First-principles data

crystal & space group & case & method & remark & result & measured \\
\hline
CuBiSeCl2 & Cmcm, #63 & - & r2SCAN+D3(BJ) & doubtful & hole conductivity effective mass (directional harmonic mean) 1.137 m_e & - \\
hcp palladium & - & +1% biaxial strain in the (10-10) plane & PET-OMAD-S (machine-learned potential) & - & volume per atom 14.7 A^3/atom & unstrained Pd (Fm-3m): volume = 14.71 Å³/atom (diffraction) \\
LaMnC2 & P41, #76 & - & PBE & - & net magnetization 0.52 μB per atom & - \\
Ga2AlP2As & P3m1, #156 & - & PBE & - & electron effective mass m* 0.10 m_e & - \\
β-iron monoboride & - & - & MS2 & - & mean density of states in a window of roughly ±0.2 eV centred on EF 0.576 states/eV per atom; spin polarization around the Fermi energy -56.50 %; highest spin moment of any atom 1.257 Bohr magnetons & ordered moment = 1.1 μB (for Fe, 4 K, magnetisation) \\
SrNi2Ag3 & P6/mmm, #191 & +0.5% biaxial strain in the (0001) plane & PBEsol & doubtful & mean density of states in a window of roughly ±0.2 eV centred on EF 0.561 states/eV per atom & - \\
Pb2ZrSnO6 & P4mm, #99 & - & PBEsol & - & calculated band gap 2.29 eV & - \\
MgCd2SeTe2 & P3m1, #156 & - & PET-MAD-S 1.6 (machine-learned potential) & - & lowest zone-centre optic mode frequency (negative when imaginary) 27.06 cm-1 & - \\
YTaN2F2 & P-4m2 & - & rSCAN & - & calculated minimum direct band gap 2.320 eV & - \\
Ga2GeSiO7 & Cm, #8 & - & PBE0@PBE & - & calculated band gap 5.37 eV & - \\
Zn2SnSiO6 & R3, #146 & - & MACE-MPA-0+D3(BJ) (machine-learned potential) & - & elastic constant C44 14.53 GPa; νH 0.388 & - \\
CsPbIF2 & P4/mmm, #123 & - & r2SCAN+D3(BJ) & - & volume per atom 31.9 A^3/atom & - \\
rock-salt NaBr & Fm-3m & +0.75% biaxial strain in the (111) plane & PBE & - & volume per atom 27.5 A^3/atom & unstrained NaBr (Fm-3m): volume = 26.65 Å³/atom (305 K, diffraction) \\
Ga3AlN2AsP & Cm & - & PET-OMat-S (machine-learned potential) & - & volume per atom 16.3 A^3/atom & - \\
alpha-germanium telluride & R3m, #160 & +3% biaxial strain in the (0001) plane, other dimensions held & GW (G₀W₀@PBE) & - & calculated band gap 0.74 eV & unstrained GeTe (R3m): optical gap = 0.5 eV \\
hcp rubidium & P63/mmc, #194 & - & r2SCAN & - & volume per atom 95.2 A^3/atom & Rb (Im-3m): volume = 88.56 Å³/atom (90 K, diffraction) \\
PbGeSi14 & P-42m & - & PET-OMAD-S (machine-learned potential) & - & ΔHf 0.09 eV/atom & - \\
zirconium nitride (ZrN) & P63/mmc, #194 & +1% uniaxial strain along [0001], other dimensions held & r2SCAN & doubtful & ⟨vF⟩ 4.614 10⁵ m/s & - \\
CoNiCu2 & P3m1 & -2.4% biaxial strain in the (0001) plane & PET-OMat-S (machine-learned potential) & - & volume per atom 10.9 A^3/atom & - \\
NaFeO2 & C2/m & -0.5% biaxial strain in the (100) plane & PBE & - & volume per atom 10.8 A^3/atom & unstrained NaFeO2 (Pna21): volume = 13.60 Å³/atom (diffraction) \\
NaLaZr2O6 & Imm2, #44 & - & HSE06@PBE & - & calculated band gap 5.69 eV & - \\
B3 magnesium oxide & - & - & PW91 & - & volume per atom 12.4 A^3/atom & MgO (Fm-3m): volume = 9.35 Å³/atom (300 K, diffraction) \\
Li2TaNbO6 & R3 & -1.5% biaxial strain in the (0001) plane, other dimensions held & PBEsol & - & mean nearest-neighbor separation 1.932 Å; shortest bond length from Nb to its first coordination sphere 1.886 Å; longest Nb bond length in the first coordination shell 2.103 Å & - \\
AlCu & Pm-3m, #221 & - & PET-OMAD-S (machine-learned potential) & - & volume per atom 12.9 A^3/atom & AlCu (C2/m): volume = 14.03 Å³/atom (diffraction) \\
Zn2Cd3Sn3O8 & C2, #5 & - & LDA & - & calculated minimum direct band gap 1.081 eV & - \\
calcite-type ScBO3 & R-3c & - & PBEsol & without LO-TO splitting & maximum zone-center phonon frequency (no LO-TO splitting) 1220 cm-1 & - \\
silver selenide (Ag2Se) & Fm-3m, #225 & -1.2% biaxial strain in the (001) plane & PBE & - & crystallographic density Dx 7.335 g/cc; mean nearest-neighbor separation 2.789 Å; shortest bond length from Ag to its first coordination sphere 2.789 Å; longest Ag bond length in the first coordination shell 2.789 Å; εzz (z normal to the (001) plane) 2.312 % & unstrained Ag2Se (P212121): density = 8 g/cm³ \\
BaCaZr2O6 & Pm, #6 & - & LDA & - & a-axis lattice constant 4.186 Å; unit-cell edge length b 5.806 Å; length of lattice vector c 5.806 Å; crystallographic density Dx 5.364 g/cc; mean nearest-neighbor separation 2.143 Å; ∠(a, c) of the conventional cell 90.10 deg & - \\
HZO (HfZrO4) & Pmmn, #59 & - & WC & - & calculated band gap 4.21 eV & - \\
CsGaRe2O6 & P4/mmm, #123 & +2.25% shear strain between [100] and [001] & PBEsol & - & mean density of states in a window of roughly ±0.2 eV centred on EF 0.568 states/eV per atom; strain energy Es 1.124 meV atom⁻¹; stress in shear 1.203 GPa & - \\
BeZn3Te4 & Cm, #8 & - & PBE0@PBE & - & calculated minimum direct band gap 3.141 eV & - \\
arsenic (As) & Pm-3m, #221 & - & r2SCAN+D4 & - & incompressibility 88 GPa & As (R-3m): bulk modulus = 59 GPa \\